DFT results

With PBEsol+SOC, we obtain for the (110) surface of MgRuCoGe in F-43m (6.3 Å film) (remark: doubtful: it includes the strain energy of another functional's geometry) an E_surf of 1.8 J/m^2.

With HSE06, we obtain for chlorine substituting for tellurium (site 2 of 3) in Cd6SeTe5 in C2 (1 of 15 replaced) a calculated widest DOS gap near the Fermi level EF of 0.809 eV and a calculated highest occupied to lowest unoccupied eigenvalue gap of 0.000 eV.

With HISS, we obtain for a (100) slab of NbCuAl in I4mm (slab thickness = 7.2 Å) a workfunction of 3.9 eV.

Calculations on a (001) slab of PdNi4S8 in F-43m (slab thickness = 9.4 Å) with HSE06 yield a workfunction of 5.7 eV.

Calculations on a (110) slab of Mg2NiCu in Fm-3m (slab thickness = 8.7 Å) with optPBE-vdW yield an E_surf of 1.1 J/m^2.

With HSE06, we obtain for a neutral O vacancy (next to 3 Al) in In3AlO6 in P-6m2 (30-atom cell) a calculated widest DOS gap near the Fermi level EF of 2.240 eV and a calculated highest occupied to lowest unoccupied eigenvalue gap of 0.000 eV.

With LDA, we obtain for a sheet of GeO in Pmn21 (thickness 1 layer) a calculated lowest direct bandgap of 2.943 eV.

With SCAN+rVV10, we obtain for the (110) surface of ScSbSe in P4/nmm (8.0 Å film) a mean density of states in a window of roughly ±0.2 eV centred on EF of 0.506 states/eV per atom.

With PBEsol, we obtain for Ag4Cu3Al in R3m a lowest ω_opt(Γ) (< 0 if imaginary) of 34.77 cm-1.

With mBEEF, we obtain for a (11-20) slab of Nb4SnC2P in P-6m2 (slab thickness = 8.1 Å) a calculated VBM–CBM gap of 0.0 eV.

Calculations on FeCoNi3 in Cm with r2SCAN yield a mean density of states in a window of roughly ±0.4 eV centred on EF of 0.805 states/eV per atom, a spin polarization near EF of -66.01 %, a Hill shear modulus of 95.11 GPa, a Hill Young's modulus EH of 247.7 GPa, a max. atomic spin moment ms of 3.066 μ_B and a mixing energy relative to Fe2Ni3 and Co2Ni3 in the C2/m structure of -15.66 meV atom⁻¹.

Calculations on a neutral carbon monovacancy (site 3 of 3) in Ti6C5F in C2/m (36-atom supercell) with HSE06 yield a mean density of states in a window of roughly ±0.4 eV centred on EF of 0.248 states/eV per atom.

With HSE06, we obtain for a neutral arsenic-on-phosphorus antisite in In4PAs2Sb in P-42m (32-atom supercell) a calculated widest DOS gap near the Fermi level EF of 0.281 eV and a calculated highest occupied to lowest unoccupied eigenvalue gap of 0.281 eV.

With HSE06, we obtain for YBiSb4O8BrCl in I4mm a harmonic average of the effective mass of holes over crystal directions of 0.727 m_0.

With r2SCAN, we obtain for the neutral oxygen self-interstitial in NiTeO4 in P-1 (36-atom host supercell, chemical potentials taken from the elemental phases) an E_f of 3.0 eV.

With AM05, we obtain for rhodium substituting for tin in Cu3Au-type Pd3Sn (1 of 8 replaced) (remark: doubtful) a net spin magnetization integrated over the cell of 0.002 μ_B and a max. atomic spin moment ms of 0.001 μ_B.

Calculations on Al2BP2As in P3m1 with vdW-DF-C09 yield a calculated widest DOS gap near the Fermi level EF of 1.028 eV and a calculated highest occupied to lowest unoccupied eigenvalue gap of 1.028 eV.

Calculations on Y2O2BrI in P4mm with r2SCAN+D3(BJ) yield a calculated widest DOS gap near the Fermi level EF of 3.997 eV and a calculated highest occupied to lowest unoccupied eigenvalue gap of 3.997 eV.

With HISS+SOC, we obtain for a (111) film of Cu2P (approximately 12 Å thick, with Au on the outermost Cu sites) (remark: doubtful) a workfunction of 4.6 eV.

Calculations on a (100) slab of Ti3Pd7 in C2/m (slab thickness = 20.6 Å) with BEEF-vdW (remark: doubtful: the average over energy may be far from the value at the Fermi level itself, and can even change the other way) yield a mean density of states in a window of roughly ±0.2 eV centred on EF of 0.851 states/eV per atom.

Calculations on nickel substituting for copper in CuAlSnSe4 in Imma (1 of 4 replaced) with r2SCAN yield an a of 7.540 Å, a lattice parameter b of 7.699 Å, a c lattice constant of 10.76 Å, a ⟨d⟩ from the doped site to its 4 NNs of 2.410 Å and a relative change in volume per atom of -0.055 %.

With rev-vdW-DF2, we obtain for Zn2In4Se7S in Pm a mean separation ⟨d⟩ between sulfur and its 3 closest neighbors of 2.593 Å and a mean separation ⟨d⟩ between selenium and its 3 closest neighbors of 2.623 Å.

Calculations on a neutral potassium monovacancy in KPdH in Cmcm (36-atom supercell) with HLE16 yield a net spin magnetization integrated over the cell of 0.999 μ_B and a max. atomic spin moment ms of 0.087 μ_B.

With AM05, we obtain for a neutral oxygen monovacancy (6-fold site) in Sr6NbO8 in Fm-3m (30-atom supercell) a mean density of states in a window of roughly ±0.4 eV centred on EF of 0.376 states/eV per atom.

Calculations on TaFeSi in Pnma with r2SCAN yield an a of 6.153 Å, a lattice parameter b of 3.725 Å and a c lattice constant of 6.890 Å. Experiment gives it a = 6.158, b = 3.712, c = 7.086 Å (powder diffraction, on the paper's own axes).

Calculations on a neutral sulfur-on-bismuth antisite in SrBiBS4 in P-1 (28-atom host supercell, chemical potentials taken from the elemental phases) with HSE06 (remark: doubtful: it includes the strain energy of another functional's geometry) yield an E_f of 2.2 eV.

With PET-OMat-S (machine-learned potential), we obtain for Ru12AlGa2 in I4/m an elastic constant C44 of 103.8 GPa, a maximum zone-centre vibrational frequency of the computational cell of 290.7 cm-1, a mixing energy relative to Ru4Ga and Ru4Al in the I4/m structure of -0.866 meV atom⁻¹, a Poisson's ratio (Hill) of 0.337, an aggregate compressional wave velocity VP of 5.786 km/s and a transverse sound velocity vt of the polycrystalline aggregate of 2.869 km/s.

With r2SCAN+rVV10, we obtain for selenium substituting for phosphorus (6-fold site) in Ca3Al2P4 in C2/c (1 of 16 replaced) a ΔE_sub of 0.2 eV.

Calculations on BaSn3O4 in P-62c with r2SCAN+D3(BJ) yield a relative permittivity εr (electronic contribution, averaged over directions) of 5.625 and a polarization-averaged long-wavelength refractive index of 2.372.

Calculations on manganese substituting for magnesium in Mg2Pt in I4/mcm (1 of 16 replaced) with HSE06 yield a ΔE_sub of 0.4 eV.

With r2SCAN, we obtain for carbon substituting for nitrogen (site 3 of 3) in Ga4N3P in Pm (1 of 12 replaced) an a of 5.536 Å, a lattice parameter b of 3.282 Å, a c lattice constant of 5.893 Å, a ⟨d⟩ from the doped site to its 4 NNs of 1.976 Å and a relative change in volume per atom of -0.039 %.

Calculations on a neutral iridium monovacancy in Ir2ZnAl in P4/mmm (32-atom host supercell, chemical potentials taken from the elemental phases) with r2SCAN yield an E_f of 1.8 eV.